PBEsol run on tetragonal Al3NiPt4 (I4/mmm, #139) finished: DOS within ~0.4 eV of EF = 0.415 states/eV per atom, VRH shear modulus G = 85.51 GPa, Hill-averaged Young's modulus = 227.2 GPa, highest Gamma-point phonon wavenumber of the calculated cell = 353.8 cm⁻¹, Poisson's ratio from the Hill-averaged bulk and shear moduli = 0.329, speed of sound (longitudinal, polycrystalline) = 4.917 km/s
PBEsol+SOC run on orthorhombic GdLuCo2Si2 (Imma, #74) finished: DOS within ~0.4 eV of EF = 0.798 states/eV per atom, maximum local spin moment = 6.829 μB, highest atom-resolved orbital moment mL in absolute value = 0.025 μB
HSE06 run on trigonal WMoCuAl9 (P312, #149) finished: DOS within ~0.4 eV of EF = 0.391 states/eV per atom
HSE12s run on orthorhombic MoW2Co (Ama2, #40) finished: DOS within ~0.4 eV of EF = 0.386 states/eV per atom, degree of spin polarisation around EF = 1.68 %, maximum local spin moment = 2.608 μB
r2SCAN+SOC run on monoclinic ScInZr4N6 (C2/m, #12) finished: DOS within ~0.4 eV of EF = 0.225 states/eV per atom
LDA run on monoclinic Ca2Co2BSi (C2/m, #12) finished: DOS within ~0.4 eV of EF = 0.561 states/eV per atom
LDA run on tetragonal TaNb2Mo2Rh (I4mm, #107), external pressure of 8 GPa finished: DOS within ~0.4 eV of EF = 0.685 states/eV per atom
PBEsol run on LuTi2Al4 (I4/mmm) finished: DOS within ~0.4 eV of EF = 0.908 states/eV per atom, VRH shear modulus G = 67.36 GPa, Hill-averaged Young's modulus = 165.8 GPa, c11 = 171.8 GPa, c12 = 86.89 GPa, c13 = 61.85 GPa
SG4 run on Pt2Ag3Au3 (Fmmm) finished: DOS within ~0.4 eV of EF = 0.380 states/eV per atom, highest Gamma-point phonon wavenumber of the calculated cell = 191.1 cm⁻¹
LDA run on ZrTa2AlC2 (P63mc) finished: DOS within ~0.4 eV of EF = 0.305 states/eV per atom
r2SCAN+D3(BJ) run on monoclinic Hf2ZrTe3S2Se (Cm, #8) finished: DOS within ~0.4 eV of EF = 0.169 states/eV per atom, E_mix (ref. Hf2ZrS5Se and Hf2ZrTe5Se, both Cm) = 13.87 meV/atom
HSE06 run on tetragonal CdInGa4 (I-4m2, #119) finished: DOS within ~0.4 eV of EF = 0.348 states/eV per atom
PBEsol run on monoclinic CoAgTe4 (P2/m, #10) finished: DOS within ~0.4 eV of EF = 0.538 states/eV per atom, highest Gamma-point phonon wavenumber of the calculated cell = 244.1 cm⁻¹
PBEsol run on Sc4Te5S (P-1) finished: DOS within ~0.4 eV of EF = 0.186 states/eV per atom, highest Gamma-point phonon wavenumber of the calculated cell = 269.4 cm⁻¹, E_mix (ref. Sc2S3 and Sc2Te3, both C2/c) = 25.6 meV/atom
HSE06 run on Y4PSbBi2 (P2/m) finished: DOS within ~0.4 eV of EF = 0.115 states/eV per atom
HSE06 run on HfNbWAl9 (Fmm2) finished: DOS within ~0.4 eV of EF = 0.143 states/eV per atom
r²SCAN run on rock-salt HfN finished: DOS within ~0.4 eV of EF = 0.288 states/eV per atom, VRH shear modulus G = 171.6 GPa, Hill-averaged Young's modulus = 430.5 GPa, c11 = 639.1 GPa, c12 = 119.0 GPa, c44 = 129.1 GPa; vs experiment: shear modulus = 174 GPa (rock salt), Young's modulus = 530 GPa (fcc), C11 = 679 GPa (295 K, neutron scattering), C12 = 119 GPa (rock salt), C44 = 150 GPa (295 K, neutron scattering)
HISS run on monoclinic V2Pd8NiRu (C2/m, #12) finished: DOS within ~0.4 eV of EF = 0.610 states/eV per atom
r²SCAN run on Fe6MnPdB4 (Amm2) finished: DOS within ~0.4 eV of EF = 0.483 states/eV per atom, degree of spin polarisation around EF = -38.53 %, highest Gamma-point phonon wavenumber of the calculated cell = 537.5 cm⁻¹, maximum local spin moment = 2.767 μB, E_mix (ref. Fe3MnB2 and Fe3PdB2, both Fmm2) = 0.535 meV/atom
PBEsol run on tetragonal Ta7NbPt4 (I4mm, #107) finished: DOS within ~0.4 eV of EF = 0.778 states/eV per atom, VRH shear modulus G = 79.23 GPa, Hill-averaged Young's modulus = 213.4 GPa, highest Gamma-point phonon wavenumber of the calculated cell = 219.1 cm⁻¹, E_mix (ref. Nb2Pt and Ta2Pt, both P4/nmm) = -5.362 meV/atom, Poisson's ratio from the Hill-averaged bulk and shear moduli = 0.347
SG4 run on orthorhombic Nb6Mo2WPt3 (Immm, #71) (remark: doubtful: the cells may differ in a second way, such as a distortion that only some of them made, so their differences needn't come from the stated change) finished: DOS within ~0.4 eV of EF = 1.018 states/eV per atom
PBEsol run on orthorhombic AuCu4In2Sn (Pmm2, #25) finished: DOS within ~0.4 eV of EF = 0.376 states/eV per atom, highest Gamma-point phonon wavenumber of the calculated cell = 253.9 cm⁻¹
PBEsol run on PtPd2Zn (Pmmm) finished: DOS within ~0.4 eV of EF = 0.826 states/eV per atom, VRH shear modulus G = 51.54 GPa, Hill-averaged Young's modulus = 142.6 GPa, highest Gamma-point phonon wavenumber of the calculated cell = 251.4 cm⁻¹, Poisson's ratio from the Hill-averaged bulk and shear moduli = 0.383, speed of sound (longitudinal, polycrystalline) = 4.457 km/s
LDA run on trigonal Sc5YN6 (P-3m1, #164) finished: DOS within ~0.4 eV of EF = 0.043 states/eV per atom